First-principles data

compound	space group	system	method	atomic volume [Å^3/atom]	measured
zircon-type ScVO4	-	-	r²SCAN	11.7	volume = 11.72 Å³/atom (diffraction)
tetragonal YB4	P4/mbm	-	r²SCAN	10.1	volume = 10.16 Å³/atom (diffraction)
Hf4ZrC4	I4/m	-	r²SCAN	14.0	-
Mn0.75Ni0.25WO4	P2/c	random alloy	r2SCAN+U	11.4	-
AlAs0.364Sb0.636	F-43m	random alloy	r2SCAN+rVV10	26.7	-
SrW0.35Mo0.65O4	I41/a	random alloy	r²SCAN	14.6	-
tetragonal Ti3MnFe2	P4/mmm	-	r²SCAN	12.9	-
Cd0.75Fe0.25Pt	P4/mmm	random alloy	r²SCAN	16.3	-
Ca2IBr3	R-3m	-	r2SCAN+rVV10	34.6	-
cubic CaMo2O4	Fd-3m	-	r2SCAN+U	13.7	-
Li4InAsO6	C2	-	r²SCAN	9.4	-
orthorhombic EuAuIn2	Cmcm	-	r²SCAN	24.5	volume = 24.37 Å³/atom (diffraction)